DFT results

Calculations on Zn32SiTe31 (P-4m2) with r2SCAN meta-GGA yield a bulk modulus of 49 GPa. Calculations on monoclinic Nb25Ti24Ge23 (#6) with r2SCAN meta-GGA yield a bulk modulus of 155 GPa. With r2SCAN meta-GGA, we obtain for monoclinic AlGa2Fe6 (#12) a bulk modulus of 156 GPa. Calculations on monoclinic ZrAcO2N (#7) with r2SCAN meta-GGA yield a bulk modulus of 171 GPa. Calculations on monoclinic TaSrNaKO4F (#14) with r2SCAN meta-GGA yield a bulk modulus of 44 GPa. Calculations on triclinic HgCs2SiTe4 (#2) with r2SCAN+rVV10 yield a bulk modulus of 12 GPa. With r2SCAN meta-GGA, we obtain for monoclinic AuMg2I5 (#12) a bulk modulus of 9 GPa. Calculations on PtAs2 (Pbca) with r2SCAN+rVV10 yield a bulk modulus of 153 GPa. Measurements on PtAs2 (Pa-3) find a bulk modulus of 220 GPa (high-pressure equation of state).